formula, symmetry, system, functional, remark, result, experimental value
orthorhombic Ag2Cu3Al8, No. 65, "V_Al^0 (10-fold site), 26 atoms per supercell", r2SCAN+rVV10, -, density of electronic states g(E) within roughly 0.4 eV on either side of the Fermi level 0.254 states/eV per atom, -
hexagonal ordered Ta0.75Nb0.25Co3, No. 187, "Co_Ta^0 (site 2 of 2), 48 atoms per supercell", MS-PBEl, -, density of electronic states g(E) within roughly 0.4 eV on either side of the Fermi level 0.848 states/eV per atom; spin polarization around the Fermi energy -32.37 %; largest local magnetic moment (spin contribution) 1.923 μ_B, -
orthorhombic Sr2Fe3O3Se2, No. 55, -, r2SCAN, -, density of electronic states g(E) within roughly 0.4 eV on either side of the Fermi level 0.272 states/eV per atom; spin polarization around the Fermi energy -85.84 %; largest local magnetic moment (spin contribution) 3.487 μ_B, "ordered moment = 3.38 μB (for Fe, 20 K, neutron powder diffraction)"
orthorhombic V3C, No. 63, "Ta_V (15-fold site), 1 of 18 replaced", r2SCAN+SOC, -, density of electronic states g(E) within roughly 0.4 eV on either side of the Fermi level 0.511 states/eV per atom, -
cubic Nb3Ru, No. 225, "H_i^0, 32 atoms per supercell", MS0, -, density of electronic states g(E) within roughly 0.4 eV on either side of the Fermi level 0.559 states/eV per atom, -
epsilon-Fe5Al8, -, "Au_Al (12-fold site), 1 of 16 replaced", WC, -, density of electronic states g(E) within roughly 0.4 eV on either side of the Fermi level 0.547 states/eV per atom; spin polarization around the Fermi energy -35.08 %; largest local magnetic moment (spin contribution) 1.857 μ_B, -
monoclinic Hf3Zr2CN4, No. 12, -, r2SCAN, -, density of electronic states g(E) within roughly 0.4 eV on either side of the Fermi level 0.275 states/eV per atom, -
hexagonal Sc5Si3, No. 193, "Ta_Sc (8-fold site), 1 of 30 replaced", SOGGA, -, density of electronic states g(E) within roughly 0.4 eV on either side of the Fermi level 0.719 states/eV per atom, -
SrMg8Zn4, I4/mmm, "neutral N interstitial, 52-atom cell", HSE06, -, density of electronic states g(E) within roughly 0.4 eV on either side of the Fermi level 0.332 states/eV per atom, -
monoclinic Pt2Co5Al7, No. 10, -, LDA, -, density of electronic states g(E) within roughly 0.4 eV on either side of the Fermi level 0.530 states/eV per atom; spin polarization around the Fermi energy 11.07 %; largest local magnetic moment (spin contribution) 0.503 μ_B, -
cubic perovskite BaMoO3, -, "Sc_Ba, 25% Sc doping", PBEsol+U, doubtful: the cell's symmetry or starting geometry may have kept it from a lower structure, density of electronic states g(E) within roughly 0.4 eV on either side of the Fermi level 0.571 states/eV per atom, -
trigonal Si11C, No. 156, "Ge_C, 1 of 4 replaced", LDA, -, density of electronic states g(E) within roughly 0.4 eV on either side of the Fermi level 0.080 states/eV per atom, -
tetragonal Y8AuGe5, No. 82, -, PBEsol, -, density of electronic states g(E) within roughly 0.4 eV on either side of the Fermi level 0.571 states/eV per atom, -
tetragonal CrPd14Te, No. 123, "Cr_Pd^0 (site 2 of 5), 32 atoms per supercell", r2SCAN, -, density of electronic states g(E) within roughly 0.4 eV on either side of the Fermi level 1.159 states/eV per atom; spin polarization around the Fermi energy 11.24 %; M_tot per cell 1.614 μ_B; largest local magnetic moment (spin contribution) 3.505 μ_B, -
monoclinic CoNi4Cu3, No. 10, "N_i^0, 32 atoms per supercell", PBEsol, -, density of electronic states g(E) within roughly 0.4 eV on either side of the Fermi level 1.204 states/eV per atom; spin polarization around the Fermi energy -35.89 %; M_tot per cell 9.592 μ_B; largest local magnetic moment (spin contribution) 1.696 μ_B, -
CuAl7, P1, "neutral Al vacancy (next to 8 Al and 4 Cu), 32-atom cell", r2SCAN, -, density of electronic states g(E) within roughly 0.4 eV on either side of the Fermi level 0.328 states/eV per atom, -
Mn3FeP2, Pm, -, PBEsol, doubtful: it relaxed to a cell whose proportions differ from the given one's by over 8%, density of electronic states g(E) within roughly 0.4 eV on either side of the Fermi level 0.849 states/eV per atom; largest local magnetic moment (spin contribution) 2.288 μ_B, -
tetragonal ordered SrPd2As1.5Sb0.5, No. 115, -, mBEEF, -, density of electronic states g(E) within roughly 0.4 eV on either side of the Fermi level 0.477 states/eV per atom, -
Sc3AuIn2, P4/mmm, -, MS-B86bl, -, density of electronic states g(E) within roughly 0.4 eV on either side of the Fermi level 0.811 states/eV per atom, -
tetragonal ordered Sr0.5Ca0.5IrSi, No. 99, "V_Sr^0, 24 atoms per supercell", OFR2, -, density of electronic states g(E) within roughly 0.4 eV on either side of the Fermi level 0.479 states/eV per atom, -
tetragonal CsCo2Se2, No. 139, -, LDA, -, density of electronic states g(E) within roughly 0.4 eV on either side of the Fermi level 0.901 states/eV per atom; spin polarization around the Fermi energy 20.14 %; largest local magnetic moment (spin contribution) 0.653 μ_B, "ordered moment = 0.772 μB (single crystal, for Co, 10 K, single-crystal neutron diffraction)"
SrRh2O6, P-31m, "neutral O vacancy, 27-atom cell", WC, -, density of electronic states g(E) within roughly 0.4 eV on either side of the Fermi level 0.733 states/eV per atom; spin polarization around the Fermi energy -3.77 %; M_tot per cell 3.529 μ_B; largest local magnetic moment (spin contribution) 0.544 μ_B, -
Sc2Ru3In, Cmmm, "neutral Sc vacancy, 24-atom cell", HSE06, -, density of electronic states g(E) within roughly 0.4 eV on either side of the Fermi level 0.503 states/eV per atom, -
Ba2SrMg, P4mm, "neutral Ba vacancy (13-fold site), 32-atom cell", PBEsol, -, density of electronic states g(E) within roughly 0.4 eV on either side of the Fermi level 1.384 states/eV per atom, -
tetragonal RuPtAl2, No. 123, "Al_Ru^0, 32 atoms per supercell", PBEsol, -, density of electronic states g(E) within roughly 0.4 eV on either side of the Fermi level 0.247 states/eV per atom, -
tetragonal Hf4N5, No. 87, -, r2SCAN+SOC, -, density of electronic states g(E) within roughly 0.4 eV on either side of the Fermi level 0.180 states/eV per atom, -
hexagonal LaRh6Sn4, No. 187, "Ir_Rh (12-fold site), 1 of 18 replaced", r2SCAN+SOC, -, density of electronic states g(E) within roughly 0.4 eV on either side of the Fermi level 0.464 states/eV per atom, -
InBi, P-6m2, -, LDA, "doubtful: the cells may differ in a second way, such as a distortion that only some of them made, so their differences needn't come from the stated change", density of electronic states g(E) within roughly 0.4 eV on either side of the Fermi level 0.531 states/eV per atom, -
cubic CaLaInSn, No. 216, "Ca_Sn^0, 32 atoms per supercell", HISS, -, density of electronic states g(E) within roughly 0.4 eV on either side of the Fermi level 0.503 states/eV per atom, -
tetragonal Hf5Al11, No. 99, "Sn_Al (site 2 of 7), 1 of 22 replaced", r2SCAN, -, density of electronic states g(E) within roughly 0.4 eV on either side of the Fermi level 0.348 states/eV per atom, -
tetragonal IrGa4Al, No. 140, "Sn_Ga, 1 of 16 replaced", r2SCAN+D3(BJ)-ATM, doubtful, density of electronic states g(E) within roughly 0.4 eV on either side of the Fermi level 0.319 states/eV per atom, -
A15 V3Pd, Pm-3n, "Ag substituting for V, 1 in 24", r2SCAN, -, density of electronic states g(E) within roughly 0.4 eV on either side of the Fermi level 1.151 states/eV per atom, -